Sr4CuFe3O12 (space group Im-3m); r2SCAN+U; net spin moment 0.50 μB/atom
CaTi8Sn15O32 (space group Cm); r2SCANh; heat of formation -2.27 eV atom⁻¹
CaMo2O4 (space group I-4m2); HSE06; net spin moment 0.00 μB/atom
CuC6N5H4 (space group P-1); HSE06; computed band gap 3.05 eV
InB3O6 (space group C2); TASK; computed TASK lowest direct band gap minus fundamental band gap 0.25 eV
Ba2MgSn6 (space group P-3m1); r2SCAN; modulus of rigidity 19 GPa; E 49 GPa
ScSiTe3 (space group P-31m), (0001) surface; r2SCAN+rVV10; E_surf 0.14 J m-2
BaZnGaF7 (space group P2_1/c), (10-2) surface; r2SCAN; E_surf 0.41 J m-2
LaAuPb (space group P6_3/mmc); r2SCAN; net spin moment 0.00 μB/atom
Ca3Al2O6 (space group I4/mmm); r2SCAN+rVV10; elongation of the equilibrium crystal habit 1; equilibrium morphology flatness 1.01; percentage area of the main crystallographic form in the equilibrium habit 47 %; average surface energy of the equilibrium crystal shape 1.27 J m-2; formation energy of a 5 nm nanoparticle -3.190 eV atom⁻¹; sphericity of the Wulff shape 0.906
Ca2AlGe2 (space group Ibam); r2SCAN; net spin moment 0.00 μB/atom
orthoferrite samarium ferrite (space group Pnma); r2SCAN+U; mean atomic volume 11.7 Å³/atom [expt.: volume = 11.64 Å³/atom (296 K, diffraction)]
Ti5MoN6 (space group P6_3/mmc); r2SCAN; heat of formation -1.66 eV atom⁻¹
Ca2GdO3 (space group Immm); r2SCAN+rVV10; ρ 5.70 g/cm^3; E_hull (compound itself excluded from the hull) 79 meV per atom; cohesive energy of the solid 6.03 eV atom⁻¹; density of states at the Fermi energy 0.21 per eV per atom
InSbSe (space group C2/m); r2SCAN+rVV10; exfoliation energy normalised by in-plane area 18.7 meV/Å²; exfoliation energy excluding the vdW contribution 4.48 meV/Å²
trisilver phosphate (space group P-43n); r2SCAN, for its lowest face; surface energy 0.46 J m-2; ionisation potential (IP) of the facet 5.30 eV
Zr4HO (space group I4_1md); r2SCAN; heat of formation -1.15 eV atom⁻¹
RbO3 (space group P21); r2SCAN; ρ 3.15 g/cm^3; E_hull (compound itself excluded from the hull) 53 meV per atom; cohesive energy of the solid 2.98 eV atom⁻¹
La3Zn2 (space group P4/mbm); r2SCAN; net spin moment 0.00 μB/atom
Ni5Al6 (space group P-3m1), (01-13) surface, spin polarization neglected; r2SCAN; E_surf 1.75 J m-2
ordered Mg0.2Zn0.8Te (space group P3m1); r2SCAN+rVV10; net spin moment 0.00 μB/atom
Fe4AlGe (space group P3m1); r2SCAN; average surface energy of the equilibrium crystal shape 1.56 J m-2; percentage area of the main crystallographic form in the equilibrium habit 44 %; equilibrium morphology flatness 1; elongation of the equilibrium crystal habit 1.028; sphericity of the Wulff shape 0.94; formation energy of a 5 nm nanoparticle 0.104 eV atom⁻¹
La3Ga5HfO14 (space group P321); r2SCAN; bulk modulus K 136 GPa
HfZrO (space group P-31m); r2SCAN; net spin moment 0.00 μB/atom
TiIr2 (space group Cmmm); r2SCAN; bulk modulus K 287 GPa
LiNdO2 (space group P21/c); r2SCAN; ε_elec from r2SCAN 4.10
MgCdGe2As4 (space group I-4), (100) surface; r2SCAN (remark: on (100), C next to Cd, O to Cd and Ge); r2SCAN E_act for surface dissociation of CO2 (gas-phase initial state) 0.728 eV; r2SCAN final-state (FS) energy of CO2 split into neighbouring adsorbates 0.36 eV; transition-state energy ETS for dissociative adsorption of CO2 (r²SCAN) 0.73 eV
Nb5GaSn2 (space group I4/mcm), (411) surface; r2SCAN; E_surf 1.97 J m-2
VNiSi (space group Pnma), (210) surface; r2SCAN (remark: on (210), O next to V, H to Ni and V); kinetic barrier to dissociation of surface-bound H2O with the r2SCAN meta-GGA 0.82 eV; r2SCAN final-state (FS) energy of H2O split into neighbouring adsorbates -1.69 eV; transition-state energy ETS for dissociative adsorption of H2O (r²SCAN) -0.054 eV
CdAlAsSe (space group Pca2_1), carriers: holes; HSE06; minimum vertical separation between the two highest valence bands near the VBM (HSE06) 0.08 eV
LiCa8Mn15Sb16 (space group Cm); r2SCAN+rVV10; heat of formation -0.64 eV atom⁻¹
wurtzite CdS (space group P63mc); r2SCAN; bulk modulus K 60 GPa [expt.: bulk modulus = 59 GPa (hexagonal, polycrystal, 293 K)]